Relaxed structures from a DFT study of interstitial Mn in GeSi (F-43m)

They can include metastable forms and reference structures, such as a clean host or a free molecule. Learned potentials proposed many of the starting structures, and made any amorphous part.

A periodic cell (Ge27MnSi27, charge +1, net moment 4 μB), relaxed in DD-RSH-CAM with forces of up to 0.14 eV/Å left:
55
Lattice="-8.3202 0 8.3202 0 8.3202 8.3202 -8.3202 8.3202 0" pbc="T T T"
Ge -2.753 2.721 0.047
Ge -0.064 0.044 0.063
Ge -5.574 5.514 0.09
Ge -2.742 0.042 2.739
Ge -0.071 2.708 2.728
Ge -2.791 5.532 2.799
Ge -5.557 8.301 2.797
Si -4.177 4.149 4.177
Si -6.945 6.92 4.172
Si -9.718 9.699 4.201
Ge -5.567 0.014 5.558
Ge -11.023 5.51 5.551
Ge -5.56 5.529 5.559
Ge -0.045 5.531 5.562
Ge -8.321 8.301 5.561
Ge -2.79 8.294 5.564
Ge -5.57 11.02 5.553
Ge -11.107 11.086 5.563
Si -6.943 4.15 6.942
Si -4.173 6.917 6.947
Si -9.705 6.938 6.956
Si -12.484 9.706 6.955
Si -6.956 9.693 6.962
Si -9.724 12.466 6.967
Ge -8.32 5.533 8.328
Ge -11.109 8.299 8.33
Ge -5.556 8.295 8.33
Ge -13.877 11.086 8.332
Ge -8.336 11.072 8.34
Ge -11.105 13.853 8.334
Si -9.728 4.184 9.712
Si -12.484 6.936 9.733
Si -6.956 6.941 9.717
Si -15.237 9.7 9.723
Si -9.729 9.699 9.712
Si -4.205 9.707 9.719
Si -12.471 12.464 9.714
Si -6.971 12.467 9.733
Si -9.72 15.236 9.724
Ge -5.558 5.529 11.07
Ge -8.342 8.312 11.098
Ge -11.101 11.072 11.105
Ge -5.568 11.085 11.113
Ge -8.333 13.851 11.108
Si -15.337 12.401 12.421
Si -12.4 15.301 12.432
Si -9.723 6.94 12.484
Si -12.478 9.692 12.485
Si -6.96 9.702 12.478
Si -9.706 12.464 12.469
Ge -8.326 11.084 13.873
Mn -13.86 13.859 13.901
Si -9.722 9.708 15.236
Si -12.442 12.428 15.316
Si -15.333 15.309 15.359

A periodic cell (Ge27MnSi27, net moment 3 μB), relaxed in DD-RSH-CAM:
55
Lattice="-8.3202 0 8.3202 0 8.3202 8.3202 -8.3202 8.3202 0" pbc="T T T"
Ge -2.768 2.747 0.035
Ge -0.06 0.049 0.059
Ge -5.579 5.529 0.06
Ge -2.739 0.051 2.738
Ge -0.035 2.744 2.76
Ge -2.79 5.537 2.791
Ge -5.554 8.296 2.786
Si -4.173 4.149 4.174
Si -6.947 6.923 4.172
Si -9.707 9.717 4.197
Ge -11.052 5.53 5.549
Ge -5.558 5.529 5.562
Ge -0.064 5.525 5.577
Ge -8.333 8.297 5.562
Ge -2.786 8.297 5.559
Ge -5.556 10.976 5.567
Ge -11.109 11.084 5.57
Si -6.944 4.15 6.947
Si -9.717 6.934 6.947
Si -12.488 9.695 6.949
Si -4.17 6.924 6.952
Si -6.963 9.683 6.959
Si -9.721 12.468 6.964
Ge -8.329 5.537 8.329
Ge -11.105 8.301 8.333
Ge -5.565 8.296 8.334
Ge -13.867 11.084 8.33
Ge -8.338 11.068 8.339
Ge -11.102 13.847 8.34
Si -9.72 4.177 9.719
Si -12.492 6.929 9.718
Si -6.951 6.929 9.723
Si -15.239 9.715 9.73
Si -9.72 9.696 9.722
Si -4.201 9.716 9.709
Si -12.476 12.47 9.722
Si -6.963 12.469 9.723
Si -9.718 15.247 9.721
Ge -5.539 5.529 11.067
Ge -8.333 8.3 11.109
Ge -11.1 11.071 11.106
Ge -5.57 11.082 11.113
Ge -8.334 13.848 11.104
Si -12.401 15.31 12.413
Si -9.721 6.933 12.49
Si -12.48 9.684 12.481
Si -6.949 9.692 12.493
Si -15.292 12.406 12.479
Si -9.715 12.472 12.48
Ge -8.327 11.083 13.872
Mn -13.876 13.852 13.883
Ge -13.877 16.617 13.881
Si -9.731 9.718 15.242
Si -12.472 12.419 15.28
Si -15.358 15.307 15.345

A periodic cell (Ge27MnSi27, charge +3), relaxed in DD-RSH-CAM with forces of up to 0.13 eV/Å left:
55
Lattice="-8.3202 0 8.3202 0 8.3202 8.3202 -8.3202 8.3202 0" pbc="T T T"
Ge -0.052 0.067 0.049
Ge -2.769 2.77 0.032
Ge -5.582 5.558 0.052
Ge -2.737 0.072 2.738
Ge -5.561 2.77 2.796
Ge -0.033 2.771 2.762
Ge -8.326 5.54 2.794
Ge -2.795 5.542 2.797
Ge -5.561 8.305 2.795
Si -4.176 4.136 4.177
Si -6.941 6.905 4.18
Si -9.702 9.697 4.2
Ge -11.075 5.553 5.541
Ge -5.556 0.02 5.559
Ge -8.325 2.77 5.562
Ge -2.793 2.772 5.562
Ge -5.559 5.534 5.561
Ge -0.047 5.551 5.581
Ge -8.323 8.307 5.561
Ge -2.793 8.301 5.561
Ge -5.558 11.044 5.555
Si -6.943 4.136 6.945
Si -4.178 6.904 6.944
Si -9.717 6.925 6.957
Si -12.48 9.674 6.96
Si -6.957 9.686 6.959
Si -9.72 12.436 6.962
Ge -5.557 2.771 8.326
Ge -8.326 5.54 8.326
Ge -2.789 5.539 8.327
Ge -11.098 8.312 8.342
Ge -5.558 8.305 8.325
Ge -8.336 11.074 8.341
Si -9.724 4.169 9.72
Si -12.481 6.925 9.725
Si -6.956 6.922 9.718
Si -15.242 9.693 9.734
Si -9.72 9.687 9.723
Si -4.2 9.697 9.703
Si -12.48 12.442 9.721
Si -6.959 12.439 9.723
Si -9.716 15.206 9.718
Ge -5.537 5.554 11.078
Ge -8.338 8.311 11.1
Ge -11.103 11.077 11.105
Si -12.436 15.263 12.443
Si -9.721 6.923 12.482
Si -12.479 9.679 12.481
Si -6.959 9.676 12.483
Si -15.28 12.435 12.489
Si -9.718 12.441 12.482
Mn -13.875 13.856 13.891
Si -9.738 9.695 15.241
Si -12.491 12.44 15.277
Si -15.318 15.254 15.317

A periodic cell (Ge27MnSi27, charge +3, net moment 4 μB), relaxed in DD-RSH-CAM with forces of up to 0.14 eV/Å left:
55
Lattice="-8.3202 0 8.3202 0 8.3202 8.3202 -8.3202 8.3202 0" pbc="T T T"
Ge -0.067 0.054 0.07
Ge -2.724 2.707 0.077
Ge -5.557 5.539 0.072
Ge -2.731 0.053 2.733
Ge -0.07 2.711 2.729
Ge -5.559 2.774 2.795
Ge -8.325 5.539 2.795
Ge -2.796 5.536 2.799
Ge -5.561 8.298 2.8
Si -4.176 4.144 4.179
Si -6.941 6.907 4.18
Si -9.715 9.69 4.209
Ge -5.561 0.057 5.559
Ge -8.326 2.774 5.561
Ge -2.792 2.773 5.561
Ge -11.05 5.538 5.562
Ge -5.558 5.531 5.561
Ge -0.07 5.541 5.559
Ge -8.322 8.298 5.559
Ge -2.797 8.298 5.563
Ge -5.558 11.027 5.562
Si -6.942 4.144 6.943
Si -4.176 6.907 6.943
Si -9.71 6.936 6.966
Si -12.473 9.702 6.967
Si -6.962 9.679 6.962
Si -9.727 12.449 6.964
Ge -5.559 2.773 8.326
Ge -8.322 5.536 8.322
Ge -2.792 5.539 8.327
Ge -11.099 8.318 8.341
Ge -5.557 8.298 8.322
Ge -8.334 11.081 8.336
Si -9.718 4.183 9.722
Si -12.473 6.936 9.732
Si -6.967 6.938 9.708
Si -15.23 9.69 9.724
Si -9.721 9.7 9.719
Si -4.209 9.69 9.719
Si -12.476 12.449 9.711
Si -6.963 12.449 9.73
Si -9.719 15.213 9.722
Ge -5.562 5.542 11.048
Ge -8.341 8.32 11.098
Ge -11.105 11.081 11.105
Si -15.332 12.385 12.428
Si -12.414 15.305 12.417
Si -9.73 6.938 12.473
Si -12.477 9.679 12.479
Si -6.968 9.703 12.472
Si -9.711 12.449 12.476
Mn -13.881 13.897 13.881
Si -9.721 9.69 15.232
Si -12.423 12.382 15.337
Si -15.343 15.306 15.347

A periodic cell (Ge27MnSi27, net moment 5 μB), relaxed in DD-RSH-CAM with forces of up to 0.13 eV/Å left:
55
Lattice="-8.3202 0 8.3202 0 8.3202 8.3202 -8.3202 8.3202 0" pbc="T T T"
Ge -2.756 2.723 0.044
Ge -0.082 0.041 0.081
Ge -5.581 5.515 0.085
Ge -2.719 0.039 2.724
Ge -0.068 2.707 2.732
Ge -2.788 5.534 2.796
Ge -5.558 8.304 2.794
Si -4.175 4.146 4.175
Si -6.946 6.921 4.172
Si -9.716 9.701 4.195
Ge -11.03 5.515 5.542
Ge -5.56 5.524 5.56
Ge -0.043 5.532 5.57
Ge -8.323 8.304 5.561
Ge -2.787 8.3 5.566
Ge -5.571 11.021 5.551
Ge -11.105 11.077 5.562
Si -6.945 4.147 6.944
Si -9.705 6.936 6.946
Si -4.172 6.918 6.949
Si -12.495 9.701 6.945
Si -6.951 9.696 6.959
Si -9.726 12.469 6.963
Ge -8.324 5.536 8.332
Ge -11.113 8.296 8.325
Ge -5.554 8.3 8.334
Ge -13.879 11.077 8.332
Ge -8.337 11.075 8.342
Ge -11.102 13.848 8.338
Si -9.727 4.184 9.712
Si -12.492 6.934 9.732
Si -6.948 6.94 9.716
Si -15.244 9.701 9.723
Si -9.729 9.696 9.712
Si -4.197 9.708 9.722
Si -12.478 12.466 9.713
Si -6.964 12.47 9.736
Si -9.718 15.242 9.725
Ge -5.553 5.529 11.073
Ge -8.338 8.309 11.104
Ge -11.098 11.074 11.104
Ge -5.566 11.074 11.113
Ge -8.334 13.847 11.106
Si -15.338 12.413 12.418
Si -12.405 15.318 12.424
Si -9.724 6.939 12.493
Si -12.482 9.695 12.488
Si -6.949 9.698 12.489
Si -9.704 12.47 12.474
Ge -8.328 11.075 13.874
Mn -13.863 13.86 13.898
Ge -13.886 16.627 13.877
Si -9.721 9.711 15.243
Si -12.441 12.432 15.318
Si -15.335 15.325 15.358

A periodic cell (Ge27MnSi27, charge -1, net moment 2 μB), relaxed in DD-RSH-CAM with forces of up to 0.22 eV/Å left:
55
Lattice="-8.3202 0 8.3202 0 8.3202 8.3202 -8.3202 8.3202 0" pbc="T T T"
Ge -0.052 0.042 0.045
Ge -2.757 2.752 0.02
Ge -5.553 5.531 0.046
Ge -2.731 0.041 2.726
Ge -0.029 2.744 2.751
Ge -5.558 2.781 2.779
Ge -2.775 5.552 2.776
Ge -5.549 8.309 2.78
Si -4.16 4.168 4.165
Si -6.938 6.927 4.162
Si -9.71 9.719 4.189
Ge -8.317 2.778 5.539
Ge -11.062 5.532 5.545
Ge -2.779 8.307 5.547
Ge -5.541 0.036 5.558
Ge -5.547 5.544 5.551
Ge -8.32 8.308 5.55
Ge -5.545 11.001 5.553
Ge -11.097 11.098 5.563
Ge -8.348 13.844 5.56
Si -6.934 4.169 6.936
Si -9.712 6.949 6.934
Si -4.157 6.927 6.938
Si -12.469 9.712 6.948
Si -6.953 9.698 6.947
Si -9.706 12.486 6.946
Ge -8.322 5.553 8.322
Ge -11.091 8.32 8.328
Ge -5.55 8.309 8.318
Ge -13.857 11.099 8.322
Ge -8.329 11.084 8.329
Ge -11.093 13.852 8.322
Si -9.711 4.179 9.707
Si -6.935 6.949 9.713
Si -12.482 6.954 9.71
Si -15.23 9.72 9.711
Si -9.705 9.706 9.712
Si -4.191 9.723 9.703
Si -12.466 12.484 9.712
Si -6.951 12.487 9.709
Si -9.709 15.227 9.708
Ge -5.539 5.522 11.062
Ge -8.32 8.316 11.1
Ge -11.086 11.083 11.092
Ge -8.323 13.856 11.1
Si -12.426 15.33 12.427
Si -9.703 6.944 12.486
Si -12.469 9.698 12.466
Si -6.941 9.709 12.476
Si -15.271 12.407 12.456
Si -9.71 12.487 12.474
Mn -13.869 13.843 13.87
Si -9.714 9.723 15.226
Si -12.475 12.425 15.272
Si -15.307 15.33 15.316
